First-principles data

Within PET-MAD-S 1.6 (machine-learned potential), YAl3B2N6 in P3m1 (remark: doubtful: it relaxed to a cell whose proportions differ from the given one's by over 8%) is found to have a volume per atom of 11.0 Å^3/atom.
Within DFT (PBEsol), In2ZrN2S2 in P-6m2 is found to have a volume per atom of 17.7 Å^3/atom.
A sheet of TiZr2S6 was studied in r2SCAN meta-GGA, where its VBM depth below vacuum equals 6.47 eV.
Within DFT (PBEsol), ordered Cd0.2Mg0.8O in I-4m2 is found to have a min. optical phonon freq. at Γ (imag. as negative) of 72.91 cm^-1, a direction-averaged optical dielectric constant of 3.561 and a static refractive index n(0) averaged over directions of 1.887.
SiGe in Pmma (-2.4% uniaxial strain along [001], other dimensions held) was studied in GFN1-xTB (tight binding) (remark: without LO-TO splitting), where its highest-frequency Γ mode without LO–TO splitting equals 455 cm^-1. As measured, Si0.5Ge0.5 (diamond-type random alloy, Fd-3m) has a highest zone-centre phonon of 490 cm⁻¹ (film, 300 K, Raman scattering).
Within SevenNet-0 (machine-learned potential), VCo2NiSi2 in Pmc2_1 is found to have a bulk modulus B of 189 GPa.
Within PET-MAD-S 1.6+D3(BJ) (machine-learned potential), 3R-MoS2 in R3m (at 2 GPa) (remark: without LO-TO splitting) is found to have a highest-frequency Γ mode without LO–TO splitting of 442 cm^-1. In experiments on MoS2 (P63/mmc) at ambient pressure, the highest zone-centre phonon is 470 cm⁻¹ (300 K, infrared reflectivity).
MgAl4GeN6 in Cm (on the lattice of MgAl4ZrN6) was studied in PBE0@PBE, where its computed min. direct gap equals 4.604 eV.
Fe4CoNi3 in I4/mmm (+3% uniaxial strain along [001], other dimensions held) was studied in MEAM (force field), where its strain-induced change in total energy equals 9.022 meV per atom and its uniaxial stress (tension positive) equals 8.176 GPa.
MnCo in R-3m (+2% uniaxial strain along [11-20]) was studied in DFT (PBE), where its N(E) within ~0.4 eV of EF equals 1.630 states/eV per atom, its spin polarization near EF equals 5.94 %, its highest spin magnetic moment among all atomic sites equals 0.711 μ_B, its strain-induced change in total energy equals 4.169 meV per atom and its uniaxial stress (tension positive) equals 6.281 GPa.
Within MACE-MPA-0 (machine-learned potential), FePdAgIn in F-43m is found to have a formation energy from the elements of 0.03 eV atom⁻¹.
TaNb5N6 in P-6m2 was studied in r2SCAN meta-GGA, where its volume per atom equals 10.9 Å^3/atom.
PbGeSiN4 in Pm was studied in PBE+D3(BJ) (remark: doubtful), where its hole eff. mass (directional harmonic avg.) equals 1.527 m0.
Within PET-OMat-S (machine-learned potential), V2SnGe in Pmmm (at 4 GPa) is found to have a volume per atom of 15.9 Å^3/atom.
Within PET-MAD-S 1.6 (machine-learned potential), LuAgTa4O12 in P-1 is found to have a Hill-averaged shear modulus GH of 52.42 GPa, an isotropic Young's modulus in the Voigt–Reuss–Hill (VRH) scheme of 135.9 GPa, an isotropic Poisson ratio (VRH) of 0.296, a vL (polycrystal) of 4.705 km/s, a polycrystalline shear wave velocity of 2.531 km/s and a Debye temperature derived from elastic moduli of 353.2 K.
Within GW (G0W0@PBE), RbAgSe in F-43m is found to have a computed min. direct gap of 0.878 eV.